{"compound": "HfWN2", "space_group": "P-6", "system": "-0.8% biaxial strain in the (10-10) plane", "method": "MACE-MPA-0 (machine-learned potential)", "cell volume per atom [Å³/atom]": 11.6}
{"compound": "hafnium zirconium nickel silicide Hf2ZrNi4Si4", "space_group": "Immm, No. 71", "method": "DFT-HSE06", "cell volume per atom [Å³/atom]": 13.9}
{"compound": "Pd8In2SnPbSb4", "space_group": "Cmmm, No. 65", "method": "SevenNet-l3i5 (machine-learned potential)", "cell volume per atom [Å³/atom]": 21.1}
{"compound": "strontium copper fluoride SrCuF4", "space_group": "Cmcm, No. 63", "observed": "SrCuF4 (I4/mcm): volume = 14.16 Å³/atom (diffraction)", "method": "PET-OMat-S (machine-learned potential)", "cell volume per atom [Å³/atom]": 14.5}
{"compound": "Co-Ni-Pt compound Co5Ni3Pt2", "space_group": "Amm2, No. 38", "method": "EAM (force field)", "cell volume per atom [Å³/atom]": 11.5}
{"compound": "Rh-Pt-Cu compound Rh2Pt2Cu3", "space_group": "C2/m, No. 12", "method": "DFT-r2SCAN", "cell volume per atom [Å³/atom]": 13.4}
{"compound": "CH4N2Se", "space_group": "P4/nmm, No. 129", "system": "at 0.5 GPa", "method": "r2SCAN+D3(BJ)", "cell volume per atom [Å³/atom]": 11.5}
{"compound": "WPt2Se3Te3", "space_group": "Cm, No. 8", "system": "at 4 GPa", "method": "r2SCAN+rVV10", "cell volume per atom [Å³/atom]": 22.1}
{"compound": "V-Mo-Mn compound V4Mo3Mn2", "space_group": "P-3m1, No. 164", "system": "at 8 GPa", "method": "DFT-PBEsol", "cell volume per atom [Å³/atom]": 12.7}
{"compound": "Zr-Ti-Rh compound Zr2TiRh3", "space_group": "Immm, No. 71", "system": "+1.5% uniaxial strain along [001]", "method": "PET-OMat-S (machine-learned potential)", "cell volume per atom [Å³/atom]": 17.4}
{"compound": "Ge3Si3C2", "space_group": "Pmm2, No. 25", "system": "-1.2% uniaxial strain along [001]", "method": "CHGNet 0.3.0 (machine-learned potential)", "remark": "doubtful: it relaxed to a cell whose proportions differ from the given one's by over 8%", "cell volume per atom [Å³/atom]": 15.7}
{"compound": "chalcopyrite ZnGeP2", "space_group": "I-42d, No. 122", "system": "+1% uniaxial strain along [110]", "observed": "unstrained ZnGeP2 (I-42d): volume = 20.05 Å³/atom (diffraction)", "method": "DFT-PBEsol", "cell volume per atom [Å³/atom]": 19.9}
{"compound": "Pt3Ni2Al", "space_group": "Cmmm", "method": "DFT-HSE06", "remark": "doubtful", "cell volume per atom [Å³/atom]": 13.7}
{"compound": "Bi2Ga2Te3S3", "space_group": "Pm, No. 6", "method": "HSE06+D3", "cell volume per atom [Å³/atom]": 26.9}
{"compound": "In5GeS4", "space_group": "I4/m, No. 87", "method": "DFT-r2SCAN", "cell volume per atom [Å³/atom]": 22.4}
{"compound": "yttrium cobalt germanide YCo2Ge2", "space_group": "I4/mmm, No. 139", "method": "DFT-HSE06", "cell volume per atom [Å³/atom]": 15.4}
{"compound": "lanthanum yttrium tantalum oxide LaYTa2O8", "space_group": "C2, No. 5", "system": "-1% biaxial strain in the (001) plane", "method": "MACE-MPA-0 (machine-learned potential)", "cell volume per atom [Å³/atom]": 13.2}
{"compound": "zirconium germanide ZrGe", "space_group": "P63/mmc, No. 194", "system": "started as NiAs type", "method": "DFT-PBEsol", "cell volume per atom [Å³/atom]": 20.8}
{"compound": "titanium tin platinum sulfide Ti2SnPtS8", "space_group": "P2/m, No. 10", "method": "rev-vdW-DF2", "cell volume per atom [Å³/atom]": 20.0}
{"compound": "titanium tantalum boride TiTa3B4", "space_group": "Pmm2, No. 25", "system": "-1.2% uniaxial strain along [001]", "method": "DFT-PBEsol", "cell volume per atom [Å³/atom]": 10.8}
{"compound": "In5B2P5As2", "space_group": "Imm2", "method": "DFT-r2SCAN", "cell volume per atom [Å³/atom]": 21.9}
{"compound": "Mn-Pt-Pd-Ni compound Mn2PtPdNi2", "space_group": "P4/mmm, No. 123", "method": "DFT-r2SCAN", "cell volume per atom [Å³/atom]": 13.4}
{"compound": "U-Ir-Ga compound UIrGa5", "space_group": "P4/mmm, No. 123", "system": "+0.5% uniaxial strain along [100]", "observed": "unstrained UIrGa5 (P4/mmm): volume = 17.96 Å³/atom (diffraction)", "method": "DFT-r2SCAN", "cell volume per atom [Å³/atom]": 17.8}
{"compound": "Nb-Mo-Rh compound Nb6MoRh", "space_group": "Pmmm, No. 47", "method": "DFT-r2SCAN", "cell volume per atom [Å³/atom]": 17.1}
{"compound": "ZnHg4S2Se3", "space_group": "Imm2, No. 44", "method": "PET-MAD-S 1.6 (machine-learned potential)", "cell volume per atom [Å³/atom]": 26.8}
{"compound": "Co-Pt-Zn compound CoPt2Zn", "space_group": "P4mm, No. 99", "method": "SevenNet-0 (machine-learned potential)", "cell volume per atom [Å³/atom]": 14.0}
{"compound": "CSe2", "space_group": "P42/mnm, No. 136", "method": "HSE06+D3", "cell volume per atom [Å³/atom]": 35.6}
{"compound": "Rh-Au-Mg compound Rh4AuMg3", "space_group": "Cmmm, No. 65", "method": "DFT-PBEsol", "cell volume per atom [Å³/atom]": 14.8}
{"compound": "GaAlAs2", "space_group": "Cm", "method": "DFT-r2SCAN", "cell volume per atom [Å³/atom]": 22.8}
{"compound": "KGaOSe", "space_group": "Pmm2, No. 25", "method": "DFT-PBEsol", "cell volume per atom [Å³/atom]": 22.1}
{"compound": "orthorhombic Ba2In2O5", "system": "+1% uniaxial strain along [010]", "observed": "unstrained Ba2In2O5 (Ima2): volume = 16.97 Å³/atom (diffraction)", "method": "DFT-r2SCAN", "cell volume per atom [Å³/atom]": 17.1}
{"compound": "molybdenum tungsten sulfide MoW3S8", "space_group": "Imm2, No. 44", "method": "PET-OMat-S+D3(BJ) (machine-learned potential)", "cell volume per atom [Å³/atom]": 17.6}